With r²SCAN+rVV10, we obtain for a (210)-oriented surface of tetragonal KScSe4 in P4/nbm a surface formation energy of 0.54 J/m².

Calculations on a dilute Hg solute in Hf3Co in Cmcm with r2SCAN meta-GGA yield an E_sol(Hg) of 0.39 eV, a heat of solution of mercury at its solubility limit of 0.89 eV and a ΔV per Hg atom of -2.9 Å³.

With r²SCAN+rVV10, we obtain for a neutral Se vacancy in Cu2ZnSnTe2Se2 in C2 a net magnetic moment of the vacancy supercell relative to the pristine supercell of 0.00 Bohr magnetons.

Calculations on GaAl3N4 in Cm with r2SCAN meta-GGA yield a G of 127 GPa and a Young's modulus of elasticity of 317 GPa.

Calculations on Zr3ZnGa3 in C2/m with RPBE (remark: +0.60 eV on another face) yield a relative adsorption energy Ead(H) − Ead(CO) at the RPBE level of 1.30 eV.

With r²SCAN+rVV10, we obtain for monoclinic LiSr2ReN4 in P21/m a hole effective mass in the lightest direction of 0.88 m_0, a hole effective mass in the heaviest direction of 8.03 m_0, an abs(Ev↑ − Ev↓) of 0.00 eV and a separation ΔE between the top valence band and the next lower band at the hole band edge of 0.45 eV.

Calculations on Bi4GeTe7 in P-3m1 with r²SCAN+rVV10 yield a formation energy from the elements of -0.23 eV atom⁻¹. Experimentally, it has a formation enthalpy of -191 kJ/mol (quantitative DTA).

Calculations on a (211)-oriented surface of cubic Ba3Ta4O12 in Im-3m with r2SCAN meta-GGA yield a surface formation energy of 1.39 J/m².